Computed values

PET-OMat-S (machine-learned potential) gives Be2SSe [I-42d] an elastic constant C44 of 73.84 GPa, a Hill-averaged Poisson ratio of 0.212, a polycrystalline longitudinal sound velocity of 6.935 km/s, a polycrystalline shear wave velocity of 4.192 km/s and an elastic Debye temperature θD of 549.0 K. MACE-MPA-0 (machine-learned potential) predicts that hexagonal Nb₃Ta₂C₂N₃ [P-6m2, hexagonal] has an elastic constant C44 of 76.45 GPa, a Hill-averaged Poisson ratio of 0.340, a polycrystalline longitudinal sound velocity of 6.993 km/s, a polycrystalline shear wave velocity of 3.440 km/s and an elastic Debye temperature θD of 514.2 K. rVV10 predicts that Hf4Si3GeS4 [I-42m] has an elastic constant C44 of 85.51 GPa, a Hill-averaged Poisson ratio of 0.223, a polycrystalline longitudinal sound velocity of 5.496 km/s, a polycrystalline shear wave velocity of 3.282 km/s and an elastic Debye temperature θD of 418.0 K. MACE-MPA-0 (machine-learned potential) predicts that trigonal Bi₂Cd₂Mg [P-3m1, trigonal] has an elastic constant C44 of 14.59 GPa and a Hill-averaged Poisson ratio of 0.347. HSE12 gives cubic InZnAgLi [F-43m, cubic] an elastic constant C44 of 52.37 GPa and a Hill-averaged Poisson ratio of 0.347. MACE-MPA-0 (machine-learned potential) predicts that tetragonal Y₂SiS [I4₁/amd, tetragonal] has an elastic constant C44 of 28.22 GPa, a Hill-averaged Poisson ratio of 0.249, a polycrystalline longitudinal sound velocity of 5.736 km/s, a polycrystalline shear wave velocity of 3.315 km/s and an elastic Debye temperature θD of 383.7 K. PET-OMat-S (machine-learned potential) predicts that tetragonal ordered K₀.₅Li₀.₅InSe₂ [I-4, tetragonal] (remark: doubtful: it relaxed to a cell whose proportions differ from the given one's by over 8%) has an elastic constant C44 of 11.24 GPa, a Hill-averaged Poisson ratio of 0.366, a polycrystalline longitudinal sound velocity of 2.854 km/s, a polycrystalline shear wave velocity of 1.312 km/s and an elastic Debye temperature θD of 139.1 K. PBEsol gives In2Ga3NAs4 [R3m] an elastic constant C44 of 30.95 GPa, a Hill-averaged Poisson ratio of 0.286, a Vickers hardness (empirical model) of 5.373 GPa, a polycrystalline longitudinal sound velocity of 4.586 km/s, a polycrystalline shear wave velocity of 2.510 km/s and an elastic Debye temperature θD of 296.8 K. PET-OMAD-S (machine-learned potential) gives CuAu-ordered copper indium telluride [P-4m2, tetragonal] an elastic constant C44 of 25.38 GPa, a Hill-averaged Poisson ratio of 0.339, a polycrystalline longitudinal sound velocity of 3.443 km/s, a polycrystalline shear wave velocity of 1.698 km/s and an elastic Debye temperature θD of 183.2 K. In experiments on CuInTe2 (I-42d), the longitudinal speed of sound is 3.516 km/s (polycrystal, 295 K, ultrasonic pulse-echo), the transverse speed of sound is 1.853 km/s (polycrystal, 295 K, ultrasonic pulse-echo) and the Debye temperature is 191.4 K (T to 0 K limit). In experiments on CuInTe2 (I-42d), the Poisson's ratio is 0.313. PBEsol gives cubic In₂Pd [Fm-3m, cubic] an elastic constant C44 of 28.93 GPa, a Hill-averaged Poisson ratio of 0.363, a polycrystalline longitudinal sound velocity of 3.839 km/s, a polycrystalline shear wave velocity of 1.778 km/s and an elastic Debye temperature θD of 214.7 K. PET-MAD-S 1.6 (machine-learned potential) gives tetragonal ordered LiBr₀.₂I₀.₈ [I4/mmm, tetragonal] an elastic constant C44 of 16.07 GPa, a Hill-averaged Poisson ratio of 0.230, a polycrystalline longitudinal sound velocity of 3.151 km/s, a polycrystalline shear wave velocity of 1.865 km/s and an elastic Debye temperature θD of 208.2 K. PBEsol predicts that tetragonal NaRb₅S₂Te [P4/mmm, tetragonal] has an elastic constant C44 of 2.03 GPa, a highest Gamma-point phonon wavenumber of the calculated cell of 318.4 cm-1, a Hill-averaged Poisson ratio of 0.344, a polycrystalline longitudinal sound velocity of 2.777 km/s, a polycrystalline shear wave velocity of 1.353 km/s and an elastic Debye temperature θD of 124.3 K. PET-OMat-S (machine-learned potential) predicts that trigonal C₇Ge₄Si [P3m1, trigonal] (remark: doubtful: the cell is unstable against strain in DFT) has an elastic constant C44 of 4.38 GPa and a Hill-averaged Poisson ratio of 0.342. Stillinger-Weber (force field) gives trigonal Zn₃Hg₃S₄Se₂ [P3m1, trigonal] an elastic constant C44 of 24.14 GPa, a Hill-averaged Poisson ratio of 0.335, a polycrystalline longitudinal sound velocity of 4.162 km/s, a polycrystalline shear wave velocity of 2.072 km/s and an elastic Debye temperature θD of 242.1 K. SevenNet-0 (machine-learned potential) gives rhombohedral ordered ZrPtGe₀.₅Sn₀.₅ [R3m, rhombohedral] an elastic constant C44 of 18.78 GPa, a Hill-averaged Poisson ratio of 0.422, a polycrystalline longitudinal sound velocity of 3.873 km/s, a polycrystalline shear wave velocity of 1.421 km/s and an elastic Debye temperature θD of 173.8 K. PET-OMat-S (machine-learned potential) predicts that tetragonal Cu₂ZrSc₃ [P4/mmm, tetragonal] has an elastic constant C44 of 51.78 GPa, a Hill-averaged Poisson ratio of 0.292, a polycrystalline longitudinal sound velocity of 5.034 km/s, a polycrystalline shear wave velocity of 2.728 km/s and an elastic Debye temperature θD of 337.8 K. PET-OMAD-S (machine-learned potential) predicts that trigonal Ga₂Cu₂MgSr [P-3m1, trigonal] has an elastic constant C44 of 27.58 GPa, a Hill-averaged Poisson ratio of 0.245, a polycrystalline longitudinal sound velocity of 4.320 km/s, a polycrystalline shear wave velocity of 2.511 km/s and an elastic Debye temperature θD of 310.1 K. PET-OMat-S (machine-learned potential) gives Sr2LaTaSe6 [R-3] an elastic constant C44 of 23.46 GPa, a Hill-averaged Poisson ratio of 0.322, a polycrystalline longitudinal sound velocity of 3.730 km/s, a polycrystalline shear wave velocity of 1.911 km/s and an elastic Debye temperature θD of 204.0 K. PET-MAD-S 1.6 (machine-learned potential) gives trigonal Al₉CuMo₂ [P312, trigonal] an elastic constant C44 of 89.40 GPa and a Hill-averaged Poisson ratio of 0.251. MACE-MPA-0 (machine-learned potential) predicts that tetragonal Al₂CuRh [P4/mmm, tetragonal] has an elastic constant C44 of 100.6 GPa, a Hill-averaged Poisson ratio of 0.339, a polycrystalline longitudinal sound velocity of 6.081 km/s, a polycrystalline shear wave velocity of 3.002 km/s and an elastic Debye temperature θD of 423.0 K. PBEsol gives tetragonal Ga₂GeS [I-42d, tetragonal] an elastic constant C44 of 44.45 GPa, a Hill-averaged Poisson ratio of 0.265, a polycrystalline longitudinal sound velocity of 4.837 km/s, a polycrystalline shear wave velocity of 2.736 km/s and an elastic Debye temperature θD of 323.8 K. PET-OMat-S (machine-learned potential) predicts that rhombohedral ordered Cd₀.₂₅Mg₀.₇₅O [R3m, rhombohedral] has an elastic constant C44 of 35.35 GPa, a Hill-averaged Poisson ratio of 0.327, a polycrystalline longitudinal sound velocity of 6.436 km/s, a polycrystalline shear wave velocity of 3.263 km/s and an elastic Debye temperature θD of 458.7 K. PET-MAD-S 1.6 (machine-learned potential) predicts that tetragonal Al₈Ge [I4/mmm, tetragonal] has an elastic constant C44 of 29.00 GPa, a Hill-averaged Poisson ratio of 0.362, a polycrystalline longitudinal sound velocity of 5.888 km/s, a polycrystalline shear wave velocity of 2.735 km/s and an elastic Debye temperature θD of 362.7 K. PET-OMAD-S+D3(BJ) (machine-learned potential) gives HgGa4As4Se [R3m] an elastic constant C44 of 27.41 GPa, a Hill-averaged Poisson ratio of 0.293, a polycrystalline longitudinal sound velocity of 4.195 km/s, a polycrystalline shear wave velocity of 2.271 km/s and an elastic Debye temperature θD of 265.4 K.